- Tb2PbO (P4/nmm): r²SCAN mean atomic volume 23 Å3/atom
- Mg4NiRh6Bi6 (Im-3m, no. 229): r²SCAN+rVV10 mean atomic volume 19 Å3/atom
- MnIr3 (P63/mmc, no. 194): r²SCAN mean atomic volume 14 Å3/atom
- Sr2MnO3I (P4/nmm, no. 129): r²SCAN+rVV10 mean atomic volume 18 Å3/atom
- FePd3 (P-3m1): r²SCAN mean atomic volume 14 Å3/atom
- MgTaCN (P4/mmm, no. 123): r²SCAN mean atomic volume 11 Å3/atom
- CsZr8Ga2Si4As2 (Cmmm, no. 65): r²SCAN mean atomic volume 20 Å3/atom
- zinc dichloride (P42/mnm, no. 136): r²SCAN+rVV10 mean atomic volume 21 Å3/atom [expt.: ZnCl2 (P21/c): volume = 25.10 Å³/atom (diffraction)]
- niobium pentachloride (C2/m, no. 12): r²SCAN+rVV10 mean atomic volume 26 Å3/atom [expt.: volume = 26.79 Å³/atom (diffraction)]
- thorium oxytelluride (P4/nmm, no. 129): r²SCAN mean atomic volume 24 Å3/atom [expt.: volume = 21.47 Å³/atom (diffraction)]
- MgVO2 (R-3m, no. 166): r²SCAN+U mean atomic volume 10 Å3/atom
- GeSi2O6 (C2/c, no. 15): r²SCAN+rVV10 mean atomic volume 13 Å3/atom
- BiScTe3 (R3m): r²SCAN+rVV10 mean atomic volume 32 Å3/atom
- Pd6Au3H (Pmmn): r²SCAN mean atomic volume 15 Å3/atom
- LaTh3Ru4 (P21/m, no. 11): r²SCAN mean atomic volume 22 Å3/atom
- ZnScGaTiO6 (P21/m, no. 11): r²SCAN mean atomic volume 11 Å3/atom